formula, space group, system, functional, remark, highest optical phonon frequency at Γ [cm-1], measured
half-Heusler TiPtGe, F4̄3m, -1% biaxial strain in the (111) plane, r²SCAN, without LO-TO splitting, 256, -
LaScAl₂O₆, R32, -, GGA-PBEsol, without LO-TO splitting, 761, -
CsCuI3, C2221, -, MACE-MPA-0 (machine-learned potential), without LO-TO splitting, 199, -
SnGeO₄, Cmmm, -, r²SCAN, without LO-TO splitting, 808, -
Ta₃VO₁₀, Pm, -1.5% biaxial strain in the (100) plane, PET-MAD-S 1.6 (machine-learned potential), without LO-TO splitting, 1025, -
Zn₂SeTe, R3̄m, -, MACE-MPA-0 (machine-learned potential), without LO-TO splitting, 152, -
PbGeC14, Imm2, -, PET-MAD-S 1.6 (machine-learned potential), without LO-TO splitting, 1207, -
Sn₂AlTaO₆, P4/mmm, -, GGA-PBEsol, without LO-TO splitting, 749, -
ZrO2, Pca21, "+3% biaxial strain in the (100) plane, other dimensions held", GGA-PBE, without LO-TO splitting, 654, "unstrained ZrO2 (monoclinic, P21/c): highest zone-centre phonon = 753 cm⁻¹ (powder, Raman spectroscopy)"
PdNiGe₂, P2₁/m, -, PET-OMat-S (machine-learned potential), without LO-TO splitting, 246, -
CdHg₅Te₆, C2, -, MACE-MPA-0 (machine-learned potential), without LO-TO splitting, 171, -
h-BN, P6₃/mmc, +3.38% shear strain between [1-100] and [11-20], GFN1-xTB (tight binding), without LO-TO splitting, 1275, "unstrained BN (hexagonal, AA' stacking, P63/mmc): highest zone-centre phonon = 1367 cm⁻¹ (infrared spectroscopy)"